Calculated properties

| formula | symmetry | case | experiment | method | remark | ionisation energy [eV] |
|---|---|---|---|---|---|---|
| MgBe2Zn2S5 | R3m | (11-20) surface, 7.3 Å film | - | PBEsol | - | 6.2 |
| GeTe<sub>2</sub> (germanium ditelluride) | I-42d | (110) surface plane, 20.5 Å thick film | - | HSE06 | - | 5.2 |
| Pb<sub>4</sub>CdS<sub>5</sub> | I4 | (110) surface plane, 6.5 Å thick film | - | HISS | - | 5.4 |
| CdI<sub>2</sub> (cadmium diiodide) | - | sulfur substituting for iodine (S<sub>I</sub>) in a sheet, 1 out of 24 | - | PBEsol | - | 6.3 |
| MgZnS2 | I-42d | (110) surface, 3.9 Å film | - | BLYP | - | 6.1 |
| LaVO4 | I41/a | (001) surface, 8.9 Å film | - | r²SCAN+SOC | - | 7.1 |
| Ti<sub>2</sub>FePtSb<sub>2</sub> | I-42d | (110) surface plane, 8.5 Å thick film | - | HISS | - | 4.8 |
| CsHSe | R3m | (11-20) surface, 14.0 Å film | - | HSE06 | - | 5.1 |
| orthorhombic TlO<sub>4</sub>Cl | Pnma | (001) surface plane, 11.2 Å thick film | - | optB86b-vdW | - | 7.5 |
| CdZn<sub>2</sub>Te<sub>3</sub> | Imm2 | (010) surface plane, 13.2 Å thick film | - | vdW-DF2 | - | 5.5 |
| Cs<sub>2</sub>MoOBr<sub>5</sub> | I4mm | (100) surface plane, 3.7 Å thick film | - | HSE06 | - | 6.6 |
| Cd<sub>3</sub>ZnS<sub>3</sub>Te | Cm | (010) surface plane, 10.3 Å thick film | - | HISS | - | 6.5 |
| MgNiO<sub>3</sub> | R-3 | (0001) surface plane, 18.0 Å thick film | - | LDA | doubtful: the cell may not be fully relaxed | 7.3 |
| MgCdZnTe<sub>3</sub> | - | thin (010)-oriented layer, slab thickness of about 9 Å, indexed in the ordered cell, Te atoms nearest the surface replaced with Se | - | GAM | - | 5.5 |
| perovskite zinc metagermanate | Pnma | (100) surface plane, 10.1 Å thick film | - | PBEsol | - | 6.7 |
| CdHgTe2 | P3m1 | (11-20) surface, 9.2 Å film | - | PBEsol | - | 5.2 |
| SrTe<sub>2</sub> | I4/mcm | (100) surface plane, 13.8 Å thick film | - | HSE06 | - | 5.0 |
| MgCd2HgTe4 | R3m | (11-20) surface, 6.9 Å film | - | WC | - | 5.3 |
| CuInTe<sub>2</sub> (copper indium ditelluride) | Pmn2<sub>1</sub> | (100) surface plane, 8.8 Å thick film | - | HSE06 | - | 5.2 |
| ScNbO<sub>4</sub> (scandium orthoniobate) | C2/c | (010) surface plane, 10.5 Å thick film | - | HSE06 | doubtful: the cells may differ in a second way, such as a distortion that only some of them made, so their differences needn't come from the stated change | 7.6 |
| CaAl<sub>2</sub>Se<sub>4</sub> | I422 | (100) surface plane, 7.4 Å thick film | - | r2SCAN | - | 6.5 |
| Sb<sub>2</sub>STe<sub>2</sub> | - | neutral sulfur-site vacancy (V<sub>S</sub>) (3-fold site) in a sheet, 40-site supercell | - | HSE06 | doubtful: the cells may differ in a second way, such as a distortion that only some of them made, so their differences needn't come from the stated change | 5.6 |
| Bi3SbGa2Te9 | Cm | sheet, 2 layers | - | r²SCAN+rVV10 | doubtful | 5.1 |
| Cu<sub>2</sub>SnS<sub>3</sub> (dicopper tin trisulfide) | Imm2 | (010) surface plane, 11.4 Å thick film | Cu2SnS3 (Cc): ionisation energy = 5.18 eV (powder, photoemission yield spectroscopy) | HSE06 | - | 5.4 |
| CsScMnBr<sub>6</sub> | P312 | (11-20) surface plane, 10.2 Å thick film | - | r2SCAN | - | 6.1 |
| Mg2CdSe2Te | Cmc21 | (100) surface, 13.0 Å film | - | HLE16 | - | 7.2 |
| In4AlAs3Sb2 | R3m | (11-20) surface, 6.5 Å film | - | HSE12 | doubtful: this k-mesh is coarse for a metal | 5.3 |
| SrInClBr<sub>2</sub> | P2<sub>1</sub>/m | (010) surface plane, 14.1 Å thick film | - | vdW-DF3-opt2 | - | 5.8 |
| MgSeO<sub>3</sub> (magnesium selenite) | Pnma | (100) surface plane, 5.9 Å thick film | - | PBEsol | - | 6.7 |
| In<sub>6</sub>Ga<sub>2</sub>TeSe<sub>7</sub> | - | neutral tellurium-on-gallium antisite (Te<sub>Ga</sub>) (next to 1 In, 1 Se and 2 Te) in a sheet, 32-site supercell | - | AM05 | - | 5.1 |
| Mg<sub>2</sub>SeTe | P4/mmm | (110) surface plane, 17.1 Å thick film | - | HSEsol | - | 5.6 |
| In<sub>3</sub>GaP<sub>2</sub>Sb<sub>2</sub> | R3m | (11-20) surface plane, 10.8 Å thick film | - | vdW-DF2 | - | 5.1 |